Task: estimate the r2SCAN+rVV10 result for monoclinic Ag₈Cd₃Sn₄WSe₁₂S₄ (Cm, monoclinic).
Answer: formation energy -0.31 eV per atom

Q: What does RPBE give for a hexagonal Ba₃CoN₃(10-12) slab (P6₃/m, hexagonal) (slab: large) (remark: relaxed again to an a axis 6% longer than its try's)?
A: The H adsorption energy (RPBE) is -0.59 eV.

Task: estimate the DFT (r2SCAN) result for Li2C2O4 (P21/c).
Answer: bulk elastic modulus 29 GPa

Task: estimate the r2SCAN+rVV10 result for monoclinic Ba₆GeO₂ (C2/m, monoclinic) (remark: the magnetic order is undecided).
Answer: largest atom-resolved magnetic moment 0.05 μ_B, saturation magnetisation μ_0M_s 0.00 T and abs((N_↑ − N_↓)/(N_↑ + N_↓)) at EF 69 %

Task: estimate the hybrid DFT (HSE06) result for orthorhombic Cu₂CdSiSe₄ (Pmn2₁, orthorhombic).
Answer: formation energy E_f of the most favorable swap defect between two different elements 0.33 eV

Measurements on ZnO (P63mc) find a saturation moment per atom of 0.0045 μB (298 K, defect-induced, 480 nm sputtered oxygen-tuned film; thicker films diamagnetic, SQUID magnetometry).
Q: What does hybrid DFT (HSE06) give for ZnO?
A: The magnetization M is 0.00 μB per atom.

Task: estimate the the study of adsorption in HSE06+D4 (starting from r2SCAN's structures) result for an orthorhombic Hf₃CN₂(010) slab (Immm, orthorhombic).
Answer: H* adsorption energy ΔE_ads (hybrid DFT, HSE06+D4) -0.35 eV, N* adsorption energy ΔE_ads (hybrid DFT, HSE06+D4) -0.10 eV and HSE06-D4 adsorption energy of H relative to that of N -0.25 eV

Q: What does DFT (r2SCAN) give for triclinic Bi₃Ta₁₂MoO₃₆ (P1, triclinic)?
A: The bulk elastic modulus is 96 GPa.

Task: estimate the DFT (r2SCAN) result for monoclinic Ag₂In₂Te₃S (C2, monoclinic).
Answer: G-modulus 14 GPa and tensile modulus 39 GPa

Task: estimate the DFT (r2SCAN) result for a rhombohedral Hg(02-21) slab (R-3m, rhombohedral).
Answer: specific surface energy 0.27 J m-2

Q: What does the study of a defect in DD-RSH-CAM (with r2SCAN+rVV10's lattice and size correction) give for a native bromine interstitial (Brᵢ) in orthorhombic HoSeBr (Pmmn, orthorhombic) (remark: 4f levels left out)?
A: The donor ionisation energy EC − ED calculated with DD-RSH-CAM is 1.98 eV and the DD-RSH-CAM acceptor transition level of the defect relative to the valence band maximum is 1.87 eV.

Q: What does DFT (r2SCAN) give for cubic YHf₃ (Pm-3m, cubic) (remark: the magnetic order is undecided)?
A: The largest atom-resolved magnetic moment is 0.12 μ_B, the saturation magnetisation μ_0M_s is 0.08 T, the abs((N_↑ − N_↓)/(N_↑ + N_↓)) at EF is 13 % and the ferromagnetic stabilization energy relative to the lowest competing magnetic order is 1 meV per magnetic atom.

Q: What does DFT (r2SCAN) give for orthorhombic HfZr₃N (Pmn2₁, orthorhombic)?
A: The G-modulus is 64 GPa and the tensile modulus is 165 GPa.

Q: What does r2SCAN+DMFT at 600 K give for V3O5 (P2/c) (double counting: following, kelvin: 600)?
A: The magnetic-ion contribution to the states at the poorer edge of the DMFT gap (0 if there is no gap or a wide band sets it) is 46 %.

In the lab, CaTiO3 (Pnma) shows a bulk modulus of 180.6 GPa (X-ray diffraction in a diamond-anvil cell).
Task: estimate the DFT (r2SCAN) result for rhombohedral CaTiO₃ (R-3, rhombohedral).
Answer: bulk elastic modulus 151 GPa

Task: estimate the DFT (r2SCAN) result for an orthorhombic BaCaO₂(101) slab (Pnma, orthorhombic).
Answer: specific surface energy 0.82 J m-2

Task: estimate the r2SCANh result for Sr6SnO8 (Fm-3m).
Answer: calculated electronic band gap 3.73 eV

When AgBi3S5 (C2/m) is measured, the formation enthalpy is -323.4 kJ/mol (298 K, EMF).
Q: What does hybrid DFT (HSE06) give for AgBi3S5 (C2/m)?
A: The formation energy is -0.33 eV per atom.

Q: What does DFT (r2SCAN) give for a monoclinic Pt₂Ge₅(100) slab (C2/c, monoclinic)?
A: The work function Φ is 4.65 eV.

Q: What does r2SCAN, of the electrons alone, at long wavelengths give for triclinic Ag₄Hg₃Sn₂Se₉ (P1, triclinic)?
A: The refractive index is 3.087 and the Δn is 0.205.

Task: estimate the r2SCAN+rVV10 result for monoclinic Cd₄GeSe₆ (Cc, monoclinic).
Answer: formation energy -0.61 eV per atom

Task: estimate the DFT (r2SCAN) result for the (010) surface of Th2Cu3 (Cmcm).
Answer: DFT-r2SCAN OH adsorption energy -2.19 eV, ΔE_Cl* (r2SCAN) -2.80 eV and r2SCAN adsorption energy of Cl relative to that of OH -0.601 eV

Q: What does DFT (r2SCAN) give for a dilute Au solute in τ-Co₂₁Al₂B₆?
A: The enthalpy of solution of Au is 0.89 eV, the solution energy of Au at the solubility limit is 0.89 eV and the Au solute misfit volume ΔV is 6.3 Å³.

Q: What does r2SCAN+rVV10 give for monoclinic Ba₂GaSe₄ (P2₁/c, monoclinic)?
A: The density is 5.16 g/cm3, the decomposition energy (negative if stable) is -7 meV/atom and the cohesive energy is 4.30 eV per atom.